Calculated properties

Compound, Space group, System, Functional, Remark, Result, lab value
In2HfMnSi2, P-3m1, -, PW91, -, theoretical E_g 0.0 eV, -
Ge₈S₃Se₂Te₃, No. 12, -, r2SCAN meta-GGA, doubtful: the gap is so narrow that the bands may be inverted, hole effective mass m_h* harmonically averaged over directions 0.037 m_e, -
ZnPtP₂ (zinc platinum phosphide), No. 160, -, PET-OMat-S (machine-learned potential), -, elastic stiffness coefficient c44 4.92 GPa; Poisson's ratio (Voigt–Reuss–Hill average) 0.448; longitudinal sound speed in the polycrystalline material 3.861 km/s; transverse sound velocity v_t of the polycrystalline aggregate 1.186 km/s; Debye temperature derived from elastic moduli 148.9 K, -
ScGa2AlO6, R3, -, SCAN, -, theoretical minimum direct band gap 4.787 eV, -
YMn₃V₃Ge₆ (yttrium manganese vanadium germanide), No. 183, in the unit cell of YMn₃Nb₃Ge₆, GGA-PBEsol, -, magnetization M 0.5 μB per atom, -
PdNi₃Ge₂Si₂, No. 6, -, GGA-PBE, -, cell volume per atom 14 Å³/atom, -
Pb₂Hg₂SeTe₃, No. 8, -, GGA-PBE, -, ρ 7.338 g/cm³; average nearest-neighbor distance 2.847 angstrom; lattice parameter a 16.08 angstrom; b lattice parameter 4.585 angstrom; c 7.944 angstrom; interaxial angle β in the conventional cell 99.33 °, -
delta-titanium mononitride, -, "+1.5% biaxial strain in (001), no Poisson relaxation", GGA-PBEsol, -, lowest zone-center optical phonon frequency (negative if imaginary) 486.8 1/cm, -
PtCoO₂ delafossite, -, -, revTPSS, doubtful, D(E) averaged from about 0.2 eV below to about 0.2 eV above E_F 0.145 states/eV per atom, -
TiMoS₄ (titanium molybdenum sulfide), No. 187, -, optB88-vdW, doubtful, D(E) averaged from about 0.2 eV below to about 0.2 eV above E_F 0.183 states/eV per atom, -
SrAl2HfO6, Imm2, -1.6% biaxial strain in the (001) plane, GGA-PBE, -, theoretical minimum direct band gap 4.054 eV, -
ZrGeSi2O8, C2/m, -, HSE06@PBE, -, theoretical minimum direct band gap 5.165 eV, -
NbV₃O₈ (niobium vanadium oxide), No. 47, +4.5% shear deformation between [100] and [010], GGA-PBE, -, D(E) averaged from about 0.4 eV below to about 0.4 eV above E_F 0.524 states/eV per atom; spin polarization P close to the Fermi level 86.33 %; largest on-site spin moment 1.277 μB, -
willemite-II trisilicon tetranitride, -, -1% strain applied along the [111] axis, GFN1-xTB (tight binding), -, theoretical minimum direct band gap 4.858 eV, "unstrained Si3N4 (Fd-3m): band gap 4.85 eV (powder, soft X-ray emission and absorption)"
In₄P₂AsSb, No. 160, under biaxial strain of -0.8% in the (0001) plane, GGA-PBE, -, strain energy 1.252 meV atom⁻¹; mean in-plane stress (negative in compression) -0.849 GPa, -
BaMnIrAs₂ (barium manganese iridium arsenide), No. 119, -, SevenNet-0 (machine-learned potential), -, E_f -0.6 eV per atom, -
La₂ScTiO₆ (lanthanum scandium titanium oxide), No. 123, under an applied pressure of 2 GPa, RPBE, -, D(E) averaged from about 0.2 eV below to about 0.2 eV above E_F 0.389 states/eV per atom; spin polarization P close to the Fermi level 38.26 %, -
hexagonal tungstic oxide, No. 191, -, HSE06@PBE, -, theoretical minimum direct band gap 2.939 eV, "WO3 (P21/c): smallest direct gap 3.5 eV (direct optical gap, photoelectrochemical)"
PdNiGe₂ (palladium nickel germanide), No. 11, -2.25% strain applied along the [010] axis, GGA-PBEsol, -, cell volume per atom 14 Å³/atom, -
intermetallic ThAu, No. 63, -, SevenNet-l3i5 (machine-learned potential), -, cell volume per atom 26 Å³/atom, -
GaAlAs₂ (gallium aluminum arsenide), No. 156, "-2.4% biaxial strain in (0001), no Poisson relaxation", GFN1-xTB (tight binding), without LO-TO splitting, top zone-centre optical mode 357 1/cm, -
BaPbSn₂O₆ (barium lead tin oxide), No. 107, -, LDA+U, -, theoretical minimum direct band gap 0.667 eV, -
PdPtS₂ (palladium platinum sulfide), No. 164, -, TPSS, -, D(E) averaged from about 0.2 eV below to about 0.2 eV above E_F 0.422 states/eV per atom; average electron speed at the Fermi level 3.919 10⁵ m/s, -
TiReS4, P-3m1, on the lattice of WReS4, PBE+D3(BJ), doubtful, D(E) averaged from about 0.4 eV below to about 0.4 eV above E_F 0.565 states/eV per atom, -